First-principles data

Compound, Space group, System, Method, Remark, Result, experiment
tetragonal LaPt₂ZnSi, P4/nmm, -, r2SCAN+SOC, -, DOS near E_F (about ±0.2 eV) 0.673 states/eV per atom, -
NiAs-type BaO, P63/mmc, "Gd substituting for Ba, 1 in 18", HSE06+SOC, "doubtful: the k-mesh, or the interpolation on it, may be too coarse", calculated max. energy gap near E_F 3.646 eV, undoped BaO (Fm-3m): band gap = 3.95 eV